formula	space group	system	method	remark	electron affinity χ [eV]	experiment
ordered CdBr₁.₅Cl₀.₅	-	two-dimensional (2D) nanosheet	PBE+D3	-	3.92	-
ordered Mg₀.₅Cd₀.₅Cl₂	-	two-dimensional (2D) nanosheet	vdW-DF2	-	3.66	-
ordered In₀.₂₅Al₀.₇₅P(112̄0)	P3m1	4.0 Å film	PBE	-	3.72	-
Al₃NPAs(010)	Imm2	3.7 Å film	r2SCAN	-	3.50	-
Cd₃Hg₂SeTe₄(100)	I4̄m2	7.0 Å film	WC	-	3.90	-
orthorhombic GeS	-	two-dimensional (2D) nanosheet, 2 layers	rev-vdW-DF2	-	3.70	GeS (Pnma): electron affinity 4.11 eV (photoemission ionisation energy minus band gap)
Ga2Al3Sb5	C2	(100) surface, 19.4 Å film	PBEsol	-	4.09	-
SnPbSTe(112̄0)	R3m	8.8 Å film	r2SCAN	-	3.48	-
rutile ZnF2	P42/mnm	(001) surface, 7.8 Å film	PBEsol	-	4.04	-
SnSSe	P3m1	two-dimensional (2D) nanosheet, 2 layers	PBE+D3(BJ)	-	5.10	-
B3AlN4	P3m1	(11-20) surface, 6.7 Å film	LDA	-	3.41	-
WTeS	C2/m	sheet, 2 layers	vdW-DF2	-	4.05	-
CdTe(110)	-	11.7 Å film	vdW-DF-C09	-	3.81	CdTe (zinc blende, F-43m): electron affinity 4.3 eV
beta-Ga2O3	C2/m	(100) surface, 6.1 Å film	PBE	-	5.03	electron affinity 4 eV (single crystal, (100) face, photoemission spectroscopy)
NaS₂(110)	I4̄2d	10.3 Å film	PBE	-	3.63	-
Cd₃HgZnTe₅(010)	Cm	6.8 Å film	PBE+D3(BJ)	-	3.65	-
LaYO₃(112̄0)	P3m1	3.8 Å film	PBE0@PBE	-	0.94	-
GaSe	-	two-dimensional (2D) nanosheet	PBE	-	4.01	-
YTaO₄(100)	I4̄m2	8.0 Å film	MS2	-	2.97	-
CuInS₂(112̄0)	P3m1	7.9 Å film	PBE	-	4.56	CuInS2 (chalcopyrite, I-42d): electron affinity 4.04 eV
ordered Ge₀.₂₅Si₀.₇₅(100)	C2/m	18.9 Å film, hydrogen-capped	r2SCAN	-	3.79	-
Mg₂CdZn₃O₆(101̄0)	P31m	5.0 Å film	r2SCAN	-	3.67	-
WSeTe	P-3m1	sheet, 4 layers	SCAN	-	3.46	-
AuAlAsBr	Cc	(010) surface, 9.1 Å film	PBE	-	3.59	-
Ge2Sb2Te5	Cm	(010) surface, 6.0 Å film	LAK	-	3.76	-
Bi₂Sb₂SeTe₅	C2/m	two-dimensional (2D) nanosheet, 3 layers	LDA	-	4.85	-
lonsdaleite (C)	-	(101̄0) face, 13.1 Å film, hydrogen-capped	PBE	-	0.96	-
rutile TiO₂(001)	P4₂/mnm	14.6 Å film	PBE	-	3.68	TiO2 (rutile, P42/mnm): electron affinity 3.9 eV (approximate)
ZnTe	F-43m	(110) surface, 8.7 Å film	PBEsol	-	3.50	ZnTe (zincblende, F-43m): electron affinity 3.53 eV (300 K)
In3Sb3SeS5Te3	-	sheet	PBEsol	doubtful	5.15	-
cubic BAs(110)	-	13.5 Å film	LAK	-	4.60	-
zincblende CuCl(110)	F4̄3m	5.8 Å film	PBE	doubtful: the cells may differ in a second way, such as a distortion that only some of them made, so their differences needn't come from the stated change	3.81	-